Calculated properties

[MACE-MPA-0 (machine-learned potential)] MgCdPd₃Si (R3m): volume = 16.5 Å3/atom
[HSE06] Al₃NP₂ (P3m1): heat of formation = -0.68 eV atom⁻¹
[HISS+SOC] Zn₂SnSiSbAs₃ (P1): calculated min. direct gap = 1.298 eV, hole conductivity effective mass (directional harmonic mean) = 0.152 mₑ
[EAM (force field)] Mo₂Co (I4/mcm): elastic constant C44 = 131.9 GPa, ν (Hill average) = 0.284, polycrystalline longitudinal elastic wave velocity vl = 6.592 km/s, transverse sound velocity vt of the polycrystalline aggregate = 3.618 km/s, elastic-constant Debye temperature TD = 494.5 K
[optB88-vdW] GaAl₂Bi₃ (Imm2): volume = 33.6 Å3/atom
[r2SCAN] SrPbHf2O6 (Imm2), -2% uniaxial strain along [001] (remark: without LO-TO splitting): highest-frequency Γ mode without LO–TO splitting = 821 cm⁻¹
[DD-RSH-CAM] mercuric molybdate (C2/c), (100) plane strained biaxially by -1.2%: calculated min. direct gap = 4.715 eV
[r2SCAN] NaMnCl3 (R-3), +1.5% biaxial strain in the (11-20) plane: volume = 23.6 Å3/atom; vs measured: unstrained NaMnCl3 (R-3): volume 23.36 Å³/atom (diffraction)
[SCAN+rVV10] IrAsTe (Pmn2₁): heat of formation = -0.53 eV atom⁻¹
[PET-OMat-S (machine-learned potential)] InAl₃P₄ (Amm2): volume = 22.1 Å3/atom
[HSE06] L12 zirconium trialuminide (Pm3̄m): volume = 17.0 Å3/atom; vs measured: ZrAl3 (I4/mmm): volume 17.28 Å³/atom (diffraction)
[mBEEF] LaPd2Al (R-3m): heat of formation = -1.00 eV atom⁻¹
[r2SCAN] Ga4P3Sb (P3m1): heat of formation = -0.37 eV atom⁻¹
[PBEsol] MgVGe (P4/nmm), at 2 GPa: volume = 16.1 Å3/atom
[r2SCAN+rVV10] MnFeNi₄Cu₂N₂ (I4/mmm) (remark: not the ground state): heat of formation = -0.12 eV atom⁻¹
[r2SCAN+D3(BJ)] AuSeCl (P1̄), lattice fixed to that of AuSCl (remark: without LO-TO splitting): highest-frequency Γ mode without LO–TO splitting = 342 cm⁻¹